Simulation summary

Compound	Space group	System	Theory	Remark	Result	lab value
SrTiO3	Imma	-0.8% biaxial strain in the (001) plane	MACE-MPA-0 (machine-learned potential)	-	volume per atom 12.1 A^3/atom	unstrained SrTiO3 (Pm-3m): volume 11.91 Å³/atom (diffraction)
rhombohedral Cu2Co3Fe2Pr2	R-3m, rhombohedral	-	PBE	-	volume per atom 15.7 A^3/atom	-
W2SnS6	P3m1	-	PBE+D3(BJ)	-	volume per atom 18.8 A^3/atom	-
trigonal TiSiC2	P3m1, trigonal	-	PBEsol	-	volume per atom 11.6 A^3/atom	-
tetragonal LiInO	P4/mmm, tetragonal	under biaxial strain of +0.8% in the (110) plane	r2SCAN	-	density of states within about 0.2 eV of the Fermi energy 0.119 states/eV per atom	-
ZrHfN2I2	-	atomically thin sheet	PBEsol	doubtful	electron affinity (EA) 4.16 eV	-
monoclinic AlSc2YN4	Pm, monoclinic	fixed YGa2AlN4 cell	PBEsol	-	avg. NN distance rNN 1.949 angstrom; mean distance d_avg of the 4 nearest atoms from the Sc site 2.025 angstrom	-
hexagonal AlB5As6	P-62m, hexagonal	-	GFN1-xTB (tight binding)	doubtful: it relaxed to a cell whose proportions differ from the given one's by over 8%; without LO-TO splitting	highest-frequency Γ mode without LO–TO splitting 899 1/cm	-